Computed values

Al2SeF4 (Amm2, No. 38)
functional: r²SCAN+rVV10
net magnetization: 0.0 μ_B/atom

Mn2NF (Cmmm, No. 65)
functional: r2SCAN meta-GGA
V/N: 12 A^3/atom

AlNbN2 (P63/mmc), (10-10) surface
functional: r2SCAN meta-GGA
work function: 3.4 eV

Mg7FeV6O14 (P-1, No. 2)
functional: r²SCAN+U
shear modulus G: 118 GPa
Young's modulus E: 289 GPa

ζ-Nb2O5, spin polarisation off
functional: r²SCAN+U+rVV10
theoretical density: 5.30 g/cm^3
expt.: Nb2O5 (B, C2/c): density 5.29 g/cm³ (X-ray)

CuHg3AlO5 (P-1, No. 2)
functional: r²SCAN+rVV10
theoretical density: 8.95 g/cm^3
E_compound − E_competing phases: 44 meV atom⁻¹
cohesive energy: 3.62 eV per atom

Ti5Ge2 (P21/m), no spin
functional: r²SCAN+rVV10
formation energy per atom: -0.6 eV per atom

Fe5Be19Al5B (R3m, No. 160)
functional: r2SCAN meta-GGA
theoretical density: 3.72 g/cm^3
E_compound − E_competing phases: 3 meV atom⁻¹
cohesive energy: 4.18 eV per atom
total density of states (TDOS) at EF: 0.27 per eV per atom

Mg2Cr5C3 (R-3m)
functional: r2SCAN meta-GGA
remark: the magnetic order is undecided
net magnetization: 0.0 μ_B/atom

Ti2Mn3Al (0001) surface (P63/mmc, No. 194), spin polarisation off
functional: DFT (PBEsol)
surface formation energy: 2.7 J/m2

Mn2MoGe (I4/mmm, No. 139), double counting: fixed, bands: pbesol, kelvin: 600
functional: PBEsol+DMFT at 600 K with a fixed double counting, paramagnetic
Eg (DMFT, paramagnetic): 0.0 eV
largest long-lived local moment along one axis in paramagnetic DMFT: 2.41 Bohr magnetons
largest instantaneous local magnetic moment along one axis from DMFT: 2.97 Bohr magnetons

Pt3RhO5 (P2/m, No. 10)
functional: r²SCAN+rVV10
theoretical density: 12.03 g/cm^3
E_compound − E_competing phases: 77 meV atom⁻¹
cohesive energy: 4.87 eV per atom
total density of states (TDOS) at EF: 0.32 per eV per atom

V11MnCN5H2 (Cm)
functional: r2SCAN meta-GGA
remark: the magnetic order is undecided
net magnetization: 0.1 μ_B/atom

Cr3Co27Pt10 (P-6m2), (0001) surface
functional: r2SCAN meta-GGA
surface formation energy: 2.1 J/m2

InMoN2 (C2/m, No. 12)
functional: r²SCAN+rVV10
net magnetization: 0.0 μ_B/atom

half-Heusler MnAuSn
functional: r2SCAN meta-GGA
V/N: 21 A^3/atom

SrBi2Se4 (R-3m), no spin
functional: r2SCAN meta-GGA
formation energy per atom: -1.0 eV per atom

FeTiB2O6 (P1, No. 1)
functional: r²SCAN+U
V/N: 10 A^3/atom

Ta2Ru3 (P2/m, No. 10)
functional: r2SCAN meta-GGA
theoretical density: 14.35 g/cm^3
E_compound − E_competing phases: 13 meV atom⁻¹
cohesive energy: 7.37 eV per atom
total density of states (TDOS) at EF: 0.44 per eV per atom

NaNiO2 (Pna21, No. 33)
functional: HSE06 hybrid DFT
V/N: 13 A^3/atom
expt.: NaNiO2 (C2/m): volume 9.98 Å³/atom (diffraction)

In2O (Cmcm)
functional: r2SCAN meta-GGA
theoretical density: 6.39 g/cm^3
cohesive energy: 3.56 eV per atom
total density of states (TDOS) at EF: 0.17 per eV per atom
expt.: In2O (phase not stated): density 6.99 g/cm³

VPd5Cu2 (P4/mmm, No. 123)
functional: r2SCAN meta-GGA
V/N: 14 A^3/atom

MgFeAs (P4/nmm, No. 129), spin polarisation off
functional: r2SCAN meta-GGA
V/N: 15 A^3/atom

GeSi2O2 (P2221)
functional: r2SCAN meta-GGA
theoretical density: 3.23 g/cm^3
E_compound − E_competing phases: 59 meV atom⁻¹
cohesive energy: 5.53 eV per atom